DFT results

OFR2 predicts that B3PAsSb (Imm2, orthorhombic) (P = 6 GPa) has an atomic volume of 13.8 Å³/atom.
DFT-PBEsol predicts that Ti3C2Ge (P6_3/mmc, hexagonal) (biaxially strained by +0.8% in the (0001) plane) has an atomic volume of 12.1 Å³/atom.
DFT (r2SCAN) predicts that VWN (Imma, orthorhombic) has an atomic volume of 11.2 Å³/atom.
hybrid DFT (HSE06) gives indium sesquioxide (In2O3) (C2/m, monoclinic) an atomic volume of 12.2 Å³/atom. In experiments on In2O3 (R-3c), the volume is 12.61 Å³/atom (diffraction).
DFT-PBEsol gives Mg4Sc3Ag (Im-3m, cubic) an atomic volume of 21.5 Å³/atom.
hybrid DFT (HSE06) predicts that SrZnGa (Imm2) has an atomic volume of 24.2 Å³/atom.
r²SCAN+SOC gives InAlB2Sb4 (Pmm2, orthorhombic) an atomic volume of 24.7 Å³/atom.
PET-MAD-S 1.6 (machine-learned potential) predicts that Ca3AlGa2Si2NbO14 (C2) (-0.5% uniaxial strain along [100]) has an atomic volume of 12.1 Å³/atom.
rVV10 predicts that Hg2Br3I (Cm) (at 0.5 GPa) has an atomic volume of 32.7 Å³/atom.
GFN1-xTB (tight binding) gives Ga3AlBP5 (R3m, rhombohedral) an atomic volume of 20.2 Å³/atom.
MS0 gives AlGaSe5 (I-4, tetragonal) (P = 1 GPa) an atomic volume of 24.7 Å³/atom.
hybrid DFT (HSE06) gives Li2Ga (Cmcm, orthorhombic) an atomic volume of 15.4 Å³/atom. In the lab, it shows a volume of 15.83 Å³/atom (diffraction).
r²SCAN-L gives L10 VPt (biaxially strained by +1% in the (001) plane) an atomic volume of 14.4 Å³/atom. As measured, unstrained VPt (P4/mmm) has a volume of 14.08 Å³/atom (diffraction).
rev-vdW-DF2 predicts that gallium(II) sulfide (GaS) (R-3m, rhombohedral) (uniaxial strain ε = -0.5% along [0001]) has an atomic volume of 21.8 Å³/atom. Measurements on unstrained GaS (P63/mmc) find a volume of 21.57 Å³/atom (diffraction).
hybrid DFT (HSE06) predicts that inverse Heusler Mn2FeGa (F-43m, cubic) (biaxially strained by -2% in the (001) plane) (remark: doubtful) has an atomic volume of 15.3 Å³/atom.
DFT-PBEsol gives Fe6ZnSi (P4/mmm, tetragonal) an atomic volume of 11.0 Å³/atom.